{"formula": "AgVF7", "sg": "#74", "xc": "r2SCAN+U", "max. atomic moment [μB]": 0.46, "saturation magnetization [T]": 0.00, "energy change from FM to the most stable non-FM ordering [meV per magnetic atom]": -72.6}
{"formula": "MgMn2As2", "sg": "#8", "xc": "r²SCAN", "max. atomic moment [μB]": 4.29, "saturation magnetization [T]": 0.00, "energy change from FM to the most stable non-FM ordering [meV per magnetic atom]": -193}
{"formula": "Ca3CdCr8O16", "sg": "#115", "xc": "r2SCAN+U", "max. atomic moment [μB]": 2.50, "saturation magnetization [T]": 0.86, "energy change from FM to the most stable non-FM ordering [meV per magnetic atom]": 2}
{"formula": "V2BrCl3", "sg": "#59", "xc": "r2SCAN+rVV10", "max. atomic moment [μB]": 2.38, "saturation magnetization [T]": 0.00, "energy change from FM to the most stable non-FM ordering [meV per magnetic atom]": -114.9}
{"formula": "EuZnSn", "sg": "#44", "xc": "r2SCAN+rVV10", "max. atomic moment [μB]": 6.81, "saturation magnetization [T]": 0.00, "absolute value of the spin polarization at EF [%]": 0.0, "energy change from FM to the most stable non-FM ordering [meV per magnetic atom]": -7}
{"formula": "RbMn4SbP2", "sg": "#99", "xc": "r2SCAN+rVV10", "max. atomic moment [μB]": 3.81, "saturation magnetization [T]": 0.00, "absolute value of the spin polarization at EF [%]": 0.0, "energy change from FM to the most stable non-FM ordering [meV per magnetic atom]": -286}
{"formula": "RbMn2Zn2As3", "sg": "#99", "xc": "r2SCAN+rVV10", "max. atomic moment [μB]": 3.93, "saturation magnetization [T]": 0.00, "energy change from FM to the most stable non-FM ordering [meV per magnetic atom]": -419}
{"formula": "Ce3Ni6Al14Ge6", "sg": "#164", "xc": "r²SCAN", "remark": "the magnetic order is undecided", "max. atomic moment [μB]": 1.02, "saturation magnetization [T]": 0.02, "absolute value of the spin polarization at EF [%]": 30, "energy change from FM to the most stable non-FM ordering [meV per magnetic atom]": -1}
{"formula": "Fe8N7", "sg": "#166", "xc": "r²SCAN", "max. atomic moment [μB]": 3.18, "saturation magnetization [T]": 0.00, "absolute value of the spin polarization at EF [%]": 0.0, "energy change from FM to the most stable non-FM ordering [meV per magnetic atom]": -450.6}
{"formula": "UAu2Bi2", "sg": "P63/mmc", "xc": "r²SCAN", "max. atomic moment [μB]": 2.57, "saturation magnetization [T]": 0.00, "absolute value of the spin polarization at EF [%]": 0.0, "energy change from FM to the most stable non-FM ordering [meV per magnetic atom]": -129}
{"formula": "IrPb2", "sg": "#139", "xc": "GGA-PBE", "max. atomic moment [μB]": 0.25, "saturation magnetization [T]": 0.04, "absolute value of the spin polarization at EF [%]": 16, "energy change from FM to the most stable non-FM ordering [meV per magnetic atom]": 3.1}
{"formula": "MgVMoO4", "sg": "#74", "xc": "r2SCAN+U", "max. atomic moment [μB]": 1.69, "saturation magnetization [T]": 0.00, "energy change from FM to the most stable non-FM ordering [meV per magnetic atom]": -131}
{"formula": "LaCo2", "sg": "#141", "xc": "r²SCAN", "max. atomic moment [μB]": 1.61, "saturation magnetization [T]": 0.47, "absolute value of the spin polarization at EF [%]": 35}
{"formula": "NdMnGe", "sg": "#62", "xc": "r²SCAN", "remark": "4f moments left out", "max. atomic moment [μB]": 3.91, "saturation magnetization [T]": 0.00, "absolute value of the spin polarization at EF [%]": 0.0, "energy change from FM to the most stable non-FM ordering [meV per magnetic atom]": -63, "measured": "ordered moment = 3.73 μB (for Mn, 2 K, powder neutron diffraction)"}
{"formula": "Na4Fe7O12", "sg": "#5", "xc": "r²SCAN", "max. atomic moment [μB]": 3.84, "saturation magnetization [T]": 0.00, "energy change from FM to the most stable non-FM ordering [meV per magnetic atom]": -65}
{"formula": "Gd2NiSi2", "sg": "C2/m", "xc": "r²SCAN", "remark": "the magnetic order is undecided", "max. atomic moment [μB]": 7.25, "saturation magnetization [T]": 1.81, "absolute value of the spin polarization at EF [%]": 1, "energy change from FM to the most stable non-FM ordering [meV per magnetic atom]": 0.0}
{"formula": "AcCoO3", "sg": "Imma", "xc": "r2SCAN+U", "max. atomic moment [μB]": 2.03, "absolute value of the spin polarization at EF [%]": 100}
{"formula": "CsOsWO6", "sg": "#74", "xc": "r2SCAN+rVV10", "max. atomic moment [μB]": 1.13, "saturation magnetization [T]": 0.00, "energy change from FM to the most stable non-FM ordering [meV per magnetic atom]": -121}
{"formula": "YMn2B2", "sg": "#139", "xc": "r²SCAN", "max. atomic moment [μB]": 2.94, "saturation magnetization [T]": 0.00, "absolute value of the spin polarization at EF [%]": 0.0, "energy change from FM to the most stable non-FM ordering [meV per magnetic atom]": -69}
{"formula": "Mn2NiGa martensite", "sg": "#119", "xc": "r²SCAN", "max. atomic moment [μB]": 3.64, "saturation magnetization [T]": 0.14, "absolute value of the spin polarization at EF [%]": 8, "energy change from FM to the most stable non-FM ordering [meV per magnetic atom]": -184}
{"formula": "AcBi2NiTcO9", "sg": "P21", "xc": "r2SCAN+U", "remark": "the magnetic order is undecided", "max. atomic moment [μB]": 1.64, "saturation magnetization [T]": 0.12, "energy change from FM to the most stable non-FM ordering [meV per magnetic atom]": 0.0}
{"formula": "LaEuIn4", "sg": "#194", "xc": "r²SCAN", "max. atomic moment [μB]": 6.90, "saturation magnetization [T]": 0.50, "absolute value of the spin polarization at EF [%]": 7, "energy change from FM to the most stable non-FM ordering [meV per magnetic atom]": 7}
{"formula": "LaMn3V4O12", "sg": "#12", "xc": "PBE+U", "remark": "the magnetic order is undecided", "max. atomic moment [μB]": 4.16, "saturation magnetization [T]": 0.54, "absolute value of the spin polarization at EF [%]": 100, "energy change from FM to the most stable non-FM ordering [meV per magnetic atom]": -3}
{"formula": "EuMgF4", "sg": "Cmcm", "xc": "r²SCAN", "remark": "the magnetic order is undecided", "max. atomic moment [μB]": 6.77, "saturation magnetization [T]": 1.06, "energy change from FM to the most stable non-FM ordering [meV per magnetic atom]": 0.0}
{"formula": "V3O2F4", "sg": "#31", "xc": "r2SCAN+rVV10", "max. atomic moment [μB]": 1.81, "saturation magnetization [T]": 0.81, "energy change from FM to the most stable non-FM ordering [meV per magnetic atom]": 6}
{"formula": "CdFeS2", "sg": "#122", "xc": "r²SCAN", "max. atomic moment [μB]": 3.24, "saturation magnetization [T]": 0.00}
{"formula": "LiFePdF6", "sg": "#113", "xc": "r2SCAN+U", "max. atomic moment [μB]": 4.03, "saturation magnetization [T]": 0.00, "energy change from FM to the most stable non-FM ordering [meV per magnetic atom]": -46}
{"formula": "MnH2", "sg": "#164", "xc": "r2SCAN+rVV10", "max. atomic moment [μB]": 2.82, "saturation magnetization [T]": 0.00, "absolute value of the spin polarization at EF [%]": 0.0, "energy change from FM to the most stable non-FM ordering [meV per magnetic atom]": -29.3}
{"formula": "BaRu2O6", "sg": "#162", "xc": "r²SCAN", "max. atomic moment [μB]": 1.60, "saturation magnetization [T]": 0.52}
{"formula": "MnGeO3 ilmenite", "xc": "r2SCAN+rVV10", "max. atomic moment [μB]": 4.09, "saturation magnetization [T]": 0.00, "energy change from FM to the most stable non-FM ordering [meV per magnetic atom]": -61, "measured": "ordered moment = 4.6 μB (for Mn, 4.2 K, time-of-flight neutron powder diffraction)"}
{"formula": "RbMnBr3", "sg": "P63/mmc", "xc": "r²SCAN", "max. atomic moment [μB]": 4.47, "saturation magnetization [T]": 0.00, "energy change from FM to the most stable non-FM ordering [meV per magnetic atom]": -36, "measured": "ordered moment = 3.6 μB (CsNiCl3 type, for Mn, extrapolated to 0 K, neutron diffraction)"}
{"formula": "Tl2MoBr4", "sg": "#123", "xc": "r2SCAN+U", "max. atomic moment [μB]": 2.89, "saturation magnetization [T]": 0.00, "energy change from FM to the most stable non-FM ordering [meV per magnetic atom]": -54}